CdTaVO6 (010) (space group Cm), 7.4 Å thick film by PBE → EA 4.41 eV
ZrO2 (zirconia) (space group Pca2_1) by PBEsol → theoretical minimum direct band gap 3.912 eV; vs observed: ZrO2 (monoclinic, P21/c): smallest direct gap = 5.3 eV (electron energy loss spectroscopy)
HfTiSi4 (110) (space group F222), 8.5 Å thick film by PBE → vacuum work function 4.18 eV
Pd2GeSi (space group Pmn21) by rSCAN → density of electronic states g(E) within roughly 0.4 eV on either side of the Fermi level 0.256 states/eV per atom
NbWSe3S (space group Cm), 2D form, number of layers: 2 by PBE+D3(BJ) → vacuum work function 5.52 eV
GdY2N3 (space group P-3m1) by SevenNet-l3i5+D3(BJ) (machine-learned potential) → softest optical mode frequency at q = 0 (negative if unstable) 98.15 cm⁻¹
InAlN2 (space group Cm) by HSE06+D4 → theoretical widest gap in the density of states around EF 1.896 eV, theoretical E_LUMO − E_HOMO 1.896 eV; vs observed: Al0.5In0.5N (alloy, wurtzite, P63mc): optical gap = 2.56 eV (film, sputtered on sapphire, degenerate n-type 10^20-10^21 cm-3, Burstein-Moss shifted)
Co2PtNi4 (space group C2/m) by PBE → density of electronic states g(E) within roughly 0.4 eV on either side of the Fermi level 1.345 states/eV per atom, spin polarisation near the Fermi level -69.65 %, maximum local spin moment 1.794 μB
Sc2GeSiO7 (space group Cm) by PBEsol → mass per unit volume 3.824 g/cm^3, average distance from each atom to its closest neighbor 1.753 Å, cell length a 6.478 Å, unit cell dimension b 8.613 Å, lattice parameter c 4.823 Å, angle β between the conventional lattice vectors a and c 102.4 °
Mg2Zr3O8 (space group P63mc) by PBE → mean electronic dielectric constant ε∞ 4.059, directionally averaged long-wavelength refractive index 2.015
In5PAs4 (space group Cm), neutral As vacancy (VAs) (site 1 of 4), 30-atom simulation cell by PBEsol (remark: doubtful) → total magnetization of the cell 0.251 μB, maximum local spin moment 0.026 μB
ScZnAlO4 (11-20) (space group R3m), 8.0 Å thick film by rigid-ion Morse (force field) → surface formation energy 1.68 J/m²
GaSe (gallium selenide) (space group P-6m2), 2D form, number of layers: 2 by HSE06@PBE → theoretical minimum direct band gap 2.249 eV; vs observed: bulk GaSe (ε, P-6m2): smallest direct gap = 2.03 eV (single crystal, optical absorption)
Cs4Br3Cl (space group Im-3m) by PBEsol → harmonic average of the effective mass of holes over crystal directions 1.024 mₑ, G_Hill 9.79 GPa, Hill-averaged Young's modulus 24.50 GPa, highest Γ-point phonon frequency of the simulation cell 87.39 cm⁻¹, E_mix (ref. CsBr and CsCl, both Pm-3m) 5.487 meV per atom, polycrystalline Poisson's ratio ν (Hill average) 0.251
Pb4SnTe5 (space group C2/m), neutral Sn-on-Te antisite (next to 5 Pb and 1 Sn), 30-atom cell by PBEsol → mean outward NN displacement Δr around the defect -0.110 Å, largest displacement of a host atom 0.208 Å
SnGe (space group P3m1), Mn-for-Sn substitution (MnSn) (site 3 of 4), sublattice concentration 1/16 by r2SCAN (remark: doubtful) → substitution energy E_sub 0.70 eV
PtNiSi2 (space group Pmn2_1), neutral Pt vacancy (VPt), 32-atom supercell, referenced to the pure elements by PBE → formation enthalpy 2.04 eV
thortveitite-type Mg2As2O7 (space group C2/m), (110) surface, 10.2 Å film by HSE06@PBE → theoretical band gap Eg 5.42 eV
PbZnSSe (10-10) (space group P6_3mc), 10.2 Å thick film by LDA (remark: doubtful: it includes the strain energy of another functional's geometry) → surface formation energy 0.34 J/m²
RuCoSi2 (space group P2_1) by PBE → net magnetization 0.21 μ_B/atom
Fe3Ni2 (space group C2/m) by MACE-MPA-0 (machine-learned potential) → ΔEf 0.02 eV per atom
Mg7ZnO8 (space group C2/m), neutral interstitial O (O_i), 32-atom simulation cell by LDA → theoretical widest gap in the density of states around EF 3.395 eV, theoretical E_LUMO − E_HOMO 3.395 eV
InGaSSe (space group R3m) by revPBE+D3(BJ)+SOC → conduction-band effective mass 0.13 mₑ
In3PAs2 (space group P3m1), neutral As vacancy (site 2 of 2), 24-atom cell, from the pure elements by SevenNet-l3i5 (machine-learned potential) → formation enthalpy 2.12 eV
YAl2Ge2 (space group P-3m1) by revTPSS → density of electronic states g(E) within roughly 0.4 eV on either side of the Fermi level 0.305 states/eV per atom
layered LiTiO2 (11-20), 4.3 Å thick film by LDA → density of electronic states g(E) within roughly 0.2 eV on either side of the Fermi level 0.180 states/eV per atom
Ca2NI (space group R-3m), neutral Ca vacancy (VCa), 28-atom simulation cell by LDA → theoretical widest gap in the density of states around EF 2.414 eV, theoretical E_LUMO − E_HOMO 0.000 eV
tetragonal LaOBiS2, 2D form, number of layers: 2 by HSE06@PBE → theoretical minimum direct band gap 1.014 eV; vs observed: bulk LaOBiS2 (layered BiS2-type, P4/nmm): band gap = 1.1 eV (ceramic, 300 K, ultraviolet photoemission)
Sn3GeO8 (space group Immm), Sb substituting for Sn (site 2 of 2), 1 in 6 by revPBE (remark: doubtful: it includes the strain energy of another functional's geometry) → substitution energy E_sub 1.30 eV
CeTe (space group Pm-3m) by PBEsol → density of electronic states g(E) within roughly 0.2 eV on either side of the Fermi level 3.836 states/eV per atom, mean Fermi speed 1.046 10⁵ m/s, spin polarisation near the Fermi level 77.96 %, maximum local spin moment 0.907 μB; vs observed: CeTe (Fm-3m): ordered moment = 0.3 μB (for Ce, at a low temperature)
Hf5C4N (space group R-3m), neutral interstitial C (C_i), 30-atom supercell, referenced to the pure elements by LDA (remark: doubtful: it includes the strain energy of another functional's geometry) → formation enthalpy 4.24 eV
CoNiSi4 (11-20) (space group R-3m), 5.7 Å thick film by PBEsol → average distance from each atom to its closest neighbor 2.288 Å, extent of the slab's atomic coordinates along the surface normal 3.820 Å, smallest interatomic separation 2.270 Å